DFT results

Compound; Space group; Theory; Result; measured
rhombohedral magnesium gallium sulfide Mg3Ga2S6; R3; r2SCAN; "mass per unit volume 2.64 g cm⁻³; energy relative to the most stable decomposition products 54 meV/atom; atomisation energy per atom 3.84 eV atom⁻¹"; -
Li2ThAu4; I4/mmm; r2SCAN; "mass per unit volume 12.95 g cm⁻³; energy relative to the most stable decomposition products -47 meV/atom; atomisation energy per atom 3.92 eV atom⁻¹; density of states at the Fermi energy 0.46 per eV per atom"; -
double perovskite In2MnNiO6; -; r2SCAN+U; "mass per unit volume 7.00 g cm⁻³; energy relative to the most stable decomposition products 43 meV/atom"; -
thortveitite (O7Sc2Si2); -; r2SCAN; "mass per unit volume 3.39 g cm⁻³; energy relative to the most stable decomposition products -31 meV/atom; atomisation energy per atom 6.81 eV atom⁻¹"; density 3.3 g/cm³ (thortveitite)
monoclinic thallium telluride Tl2Te3; C2/c; r2SCAN; "mass per unit volume 7.56 g cm⁻³; energy relative to the most stable decomposition products -6 meV/atom; atomisation energy per atom 2.43 eV atom⁻¹"; Tl2Te3 (monoclinic, Cc): density 7.988 g/cm³ (X-ray density, X-ray diffraction)
rhombohedral silver manganese chloride Ag6MnCl12; R-3; r2SCAN+rVV10; "mass per unit volume 4.42 g cm⁻³; energy relative to the most stable decomposition products 17 meV/atom; atomisation energy per atom 2.78 eV atom⁻¹; density of states at the Fermi energy 0.33 per eV per atom"; -
trigonal lead manganese oxide PbMn2O6; P-31m; r2SCAN; "mass per unit volume 7.13 g cm⁻³; energy relative to the most stable decomposition products -32 meV/atom; atomisation energy per atom 4.62 eV atom⁻¹"; -
RbSnS3; P-1; r2SCAN+rVV10; "mass per unit volume 3.56 g cm⁻³; energy relative to the most stable decomposition products 9 meV/atom; atomisation energy per atom 3.54 eV atom⁻¹"; -
tetragonal Al2CS; I-42d; r2SCAN; "mass per unit volume 2.68 g cm⁻³; energy relative to the most stable decomposition products -21 meV/atom; atomisation energy per atom 5.16 eV atom⁻¹"; -
InGeS3; P-31m; r2SCAN+rVV10; "mass per unit volume 4.19 g cm⁻³; energy relative to the most stable decomposition products 6 meV/atom; atomisation energy per atom 3.76 eV atom⁻¹"; -
cubic Sc-Os-Pt compound Sc4OsPt3; Im-3m; r2SCAN; "mass per unit volume 11.47 g cm⁻³; energy relative to the most stable decomposition products 20 meV/atom; atomisation energy per atom 6.28 eV atom⁻¹; density of states at the Fermi energy 0.45 per eV per atom"; -
VCoGe; Pnma; r2SCAN; "mass per unit volume 7.79 g cm⁻³; energy relative to the most stable decomposition products 97 meV/atom; atomisation energy per atom 4.70 eV atom⁻¹; density of states at the Fermi energy 0.25 per eV per atom"; -
hexagonal thorium ruthenium silicide ThRu3Si2; P6/mmm; r2SCAN; "mass per unit volume 10.00 g cm⁻³; energy relative to the most stable decomposition products 56 meV/atom; atomisation energy per atom 6.46 eV atom⁻¹; density of states at the Fermi energy 0.53 per eV per atom"; -
orthorhombic Th-Pt compound Th3Pt; Cmcm; r2SCAN; "mass per unit volume 12.80 g cm⁻³; energy relative to the most stable decomposition products 9 meV/atom; atomisation energy per atom 6.51 eV atom⁻¹; density of states at the Fermi energy 1.05 per eV per atom"; -
InSb-IV; Cmcm; r2SCAN+rVV10; "mass per unit volume 7.03 g cm⁻³; energy relative to the most stable decomposition products 136 meV/atom; atomisation energy per atom 2.79 eV atom⁻¹; density of states at the Fermi energy 0.32 per eV per atom"; InSb (F-43m): density 5.78 g/cm³ (300 K), cohesive energy 2.81 eV per atom (with the zero-point energy taken out)
BiPO4; P21/m; r2SCAN+rVV10; "mass per unit volume 6.34 g cm⁻³; energy relative to the most stable decomposition products 10 meV/atom; atomisation energy per atom 5.06 eV atom⁻¹"; density 6.323 g/cm³
rhombohedral FHoO; -; r2SCAN; "mass per unit volume 8.66 g cm⁻³; energy relative to the most stable decomposition products -29 meV/atom"; FHoO (phase not stated): density 8.4 g/cm³
YSF; P63/mmc; r2SCAN+D4; "mass per unit volume 3.95 g cm⁻³; energy relative to the most stable decomposition products 53 meV/atom"; density 3.97 g/cm³ (hexagonal β, X-ray density)
monoclinic Ca2GeO8V2; C2/m; r2SCAN+U; "mass per unit volume 4.13 g cm⁻³; energy relative to the most stable decomposition products 48 meV/atom"; -
YMn2O5; Pbam; r2SCAN+U; "mass per unit volume 5.28 g cm⁻³; energy relative to the most stable decomposition products -46 meV/atom"; -
monoclinic tantalum niobium carbide TaNb2C3; C2/m; r2SCAN; "mass per unit volume 9.95 g cm⁻³; energy relative to the most stable decomposition products 13 meV/atom; atomisation energy per atom 7.94 eV atom⁻¹; density of states at the Fermi energy 0.31 per eV per atom"; -
Cu5MgO8; I-4m2; r2SCAN+U; "mass per unit volume 5.54 g cm⁻³; energy relative to the most stable decomposition products 95 meV/atom"; -
rhombohedral titanium niobium carbide TiNb3C4; R-3m; r2SCAN; "mass per unit volume 7.08 g cm⁻³; energy relative to the most stable decomposition products 10 meV/atom; atomisation energy per atom 7.54 eV atom⁻¹; density of states at the Fermi energy 0.34 per eV per atom"; -
tetragonal V-Rh compound V3Rh2; I4/mmm; r2SCAN; "mass per unit volume 8.82 g cm⁻³; energy relative to the most stable decomposition products 110 meV/atom; atomisation energy per atom 5.28 eV atom⁻¹; density of states at the Fermi energy 1.11 per eV per atom"; -